Calculated properties

anatase hafnium oxide
functional: HSE06+BSE
binding energy E_b of the lowest-energy direct exciton: 0.568 eV
spectral position of the lowest-energy bright exciton: 5.794 eV
refractive index n at 589 nm with electron-hole interaction: 2.073
lab value: HfO2 (phase not stated): refractive index 1.95 (infrared)

Sn2SSeTe2 (P3m1), -1% biaxial strain in the (0001) plane
functional: HSE06+D3(BJ)
electronic density of states near the Fermi level (within about 0.2 eV): 0.126 states/eV per atom
energy relative to the unstrained structure: 1.970 meV per atom
mean in-plane stress (negative in compression): -1.186 GPa

O8RuW3 (Immm, #71)
functional: DFT (PBEsol)
K_0: 285 GPa

beta′-molybdenum trioxide (P2_1/c, #14), +2% biaxial strain in the (001) plane
functional: DFT (r2SCAN)
static dielectric constant ε_0: 33.9
lab value: unstrained MoO3 (Pnma): static permittivity 18 (298 K, at 1-40 kHz)

SiP (silicon phosphide) (P-3m1, #164)
functional: r²SCAN+D3(BJ)
atomic volume: 20.4 A^3/atom
lab value: SiP (Cmc21): volume 20.64 Å³/atom (293 K, diffraction)

pyrite-type ruthenium disulfide (Pa-3, #205), at 9 GPa
functional: DFT (PBEsol)
atomic volume: 13.9 A^3/atom
lab value: RuS2 (Pa-3) at ambient pressure: volume 14.72 Å³/atom (diffraction)

MoSi2-type AlCr2, -2% uniaxial strain along [100]
functional: HSE12
computed electronic band gap: 0.00 eV

HfN3Zr2 (P-6m2, #187)
functional: DFT (LDA)
E_form: -2.16 eV/atom